DFT results

ordered AlP0.5As0.5 (No. 146), germanium on the phosphorus site (site 1 of 2), 1 out of 8 by MACE-MPA-0 (machine-learned potential) => substitution energy 1.26 eV
CaNi2Cu4 (101) surface (No. 139), film thickness 11.3 Å by N12 => density of states within about 0.2 eV of the Fermi energy 0.473 states/eV per atom
Na2SO3 (P-3), F substituting for O, 1 in 18 by HSE => cell length a 5.485 Å, lattice constant c 6.198 Å, mean separation between the doped site and its nearest neighbour (NN) 2.129 Å, per-atom volume change ΔV/V0 1.703 %
MgTaNi2 (110) surface (No. 123), film thickness 6.5 Å by r²SCAN => avg. NN distance rNN 2.526 Å, slab thickness between the outermost nuclei 4.337 Å, smallest interatomic separation 2.391 Å
WNiAl2 (No. 225), manganese on the nickel site, x_Mn = 12.5% by GGA-PBEsol (remark: doubtful) => total spin moment ms of the cell 4.008 Bohr magnetons
Co3Pd (No. 123) by GGA-PBEsol => density of states within about 0.4 eV of the Fermi energy 1.096 states/eV per atom, spin polarization near the Fermi level -65.51 %, maximum atom-resolved spin moment 1.791 Bohr magnetons
Sc3AuGa2 (110) surface (No. 123), film thickness 4.8 Å by HSE => theoretical band gap Eg 0.00 eV
Mg5RhHg (No. 12) by PET-OMAD-S (machine-learned potential) => average volume per atom 19.9 Å3/atom
CaYPd4Ga2 (No. 187), neutral yttrium antisite on the gallium site, supercell size: 32 atoms by r²SCAN => density of states within about 0.4 eV of the Fermi energy 0.478 states/eV per atom
Cu2C2N2SeS (No. 6) by r²SCAN => average electron effective mass 1.73 m_e
BaCuGa2 (001) surface (No. 63), film thickness 10.6 Å by HSE (remark: doubtful: it includes the strain energy of another functional's geometry) => E_surf 0.86 J m⁻²
AgCu2TiS4 (No. 121), phosphorus on the sulfur site, 1 out of 16 by r2SCAN-L (remark: doubtful: it includes the strain energy of another functional's geometry) => substitution energy 1.50 eV
Au2Cu, thin (001)-oriented layer, thickness ≈ 11 Å, Zn substituted for the outermost Au by GGA-PBEsol => avg. NN distance rNN 2.544 Å, vertical height h between the lowest and highest atoms 8.675 Å, separation between a replacement atom and the closest atom in the rest of the thin film 2.478 Å
SrRh6SiAs3 (No. 187), neutral silicon antisite on the arsenic site, supercell size: 33 atoms by r²SCAN => density of states within about 0.4 eV of the Fermi energy 0.419 states/eV per atom
LiNbO3-type MgTiO3 (R3c), P substituting for Mg, 1 in 8 by r²SCAN => substitution energy 6.29 eV
RbLiCdS2 (No. 12), neutral missing lithium atom, 30-atom cell, chemical potentials of the pure elements by rSCAN (remark: doubtful: it includes the strain energy of another functional's geometry) => formation enthalpy 3.57 eV
Ca2AlGeAs (P21/m), (010) surface, 8.5 Å film by GGA-PBEsol => electron affinity 3.27 eV
perovskite strontium stannate (001) surface (No. 62), film thickness 11.4 Å by GGA-PBEsol => ionization potential (IP) 6.02 eV [experiment: SrSnO3 (Pnma): ionisation energy = 7.923 eV (film, 11 nm, in situ UPS)]
Pu (Fddd), (110) surface, 10.3 Å film by v2-sregTM => density of states within about 0.2 eV of the Fermi energy 2.371 states/eV per atom
Sc4InC2S (No. 187) by PET-OMat-S (machine-learned potential) (remark: without LO-TO splitting) => maximum zone-center phonon frequency (no LO-TO splitting) 540 1/cm
In2Al3PAs4 (No. 1), neutral interstitial arsenic, supercell size: 30 atoms by HSE (remark: doubtful: the run may have ended in a false, metastable or unconverged electronic or spin state) => theoretical widest band gap in the vicinity of the Fermi level 0.759 eV, theoretical HOMO-LUMO gap 0.000 eV, total spin moment ms of the cell 0.000 Bohr magnetons, maximum atom-resolved spin moment 0.000 Bohr magnetons
CsNa2TaS4 (I-42m), (100) surface, 10.8 Å film by TM => theoretical direct band gap 2.516 eV
Y2Ag2Ga3 (No. 12) by WC => density of states within about 0.4 eV of the Fermi energy 0.483 states/eV per atom
CdHg2SeTe2 (No. 5), gallium on the mercury site (next to 2 Se and 2 Te), 1 out of 10 by GGA-PBEsol => theoretical HOMO-LUMO gap 0.000 eV